Calculated properties

Compound	Space group	Method	Formation energy from the elements [eV per atom]	experimental value
AcBiO3	P21/c, No. 14	r²SCANh	-2.46	-
MgNb3N4	Cmmm, No. 65	r²SCAN	-1.22	-
Cu3TaTe2S2	Cmm2, No. 35	HSEsol	-0.56	-
Li3In2	R-3m, No. 166	r²SCAN	-0.38	formation enthalpy -130.5 kJ/mol, or -0.2705 eV/atom (298 K, solution calorimetry in liquid tin)
Zn4Te3Se	P-43m	HSE	-0.67	-
Sr6Sn2ON	Fm-3m, No. 225	r²SCAN	-1.26	-
WPd2	Immm	GGA-PBEsol	-0.12	-
Zr2InC MAX phase	-	r²SCAN	-0.83	-
RaY2O2	I4/mmm, No. 139	r²SCAN+rVV10	-2.50	-
TiRh2Be	Fm-3m, No. 225	r²SCAN	-0.87	-
Ti7TaN8	Fm-3m, No. 225	r²SCAN	-1.84	-
BaO3	Aea2, No. 41	r²SCAN+rVV10	-1.53	-
α-LiAlO2	R-3m	r²SCAN	-2.95	LiAlO2 (γ, P41212): formation enthalpy -1188.7 kJ/mol, or -3.0799 eV/atom (298.15 K, solution calorimetry)
BaAgP	P63/mmc, No. 194	r²SCAN	-0.89	-
Cu2Nb2O7	P-1, No. 2	r²SCAN+U	-2.14	-
Li2NiMn(PO4)2	Pmc21, No. 26	r²SCAN+U	-2.39	-